Q: What does HSE06 give for ZnGaAlS2O2 (C2)?
A: The volume is 16.6 Å³/atom.

Q: What does HSE03 give for La₃Tl₂Ga (P3̄m1, no. 164)?
A: The volume is 30.1 Å³/atom.

Task: estimate the r²SCAN result for Fr₂Cs₂CuBr₃ (Cmmm, no. 65).
Answer: volume 50.6 Å³/atom

Task: estimate the PBEsol result for ordered Si₀.₅Ge₀.₅ (P6̄m2, no. 187).
Answer: volume 21.2 Å³/atom

Q: What does SevenNet-0 (machine-learned potential) give for YWF₆ (Fm3̄m, no. 225)?
A: The volume is 19.9 Å³/atom.

Task: estimate the r²SCAN result for Co₃PtN (Pm3̄m, no. 221) (+1% (001) biaxial strain).
Answer: volume 11.0 Å³/atom

When KNi2Se2 (I4/mmm) at ambient pressure is measured, the volume is 20.49 Å³/atom (diffraction).
Task: estimate the r²SCAN result for KNi₂Se₂ (I4/mmm, no. 139) (external pressure of 12 GPa).
Answer: volume 16.8 Å³/atom

Q: What does PBEsol give for AuCuInGaTe₃Se (P1, no. 1)?
A: The volume is 28.1 Å³/atom.

Task: estimate the r²SCAN result for AgAuI₂ (P6₃/mmc, no. 194).
Answer: volume 36.3 Å³/atom

Task: estimate the r²SCAN+SOC result for Heusler TiRu₂Sn.
Answer: volume 15.3 Å³/atom

Task: estimate the r²SCAN+D3(BJ) result for Sn3GeO8 (Cmmm).
Answer: volume 11.3 Å³/atom

Experimentally, BaAg5 (P6/mmm) has a volume of 21.94 Å³/atom (diffraction).
Task: estimate the PBEsol result for BaAg₅ (F4̄3m, no. 216).
Answer: volume 20.9 Å³/atom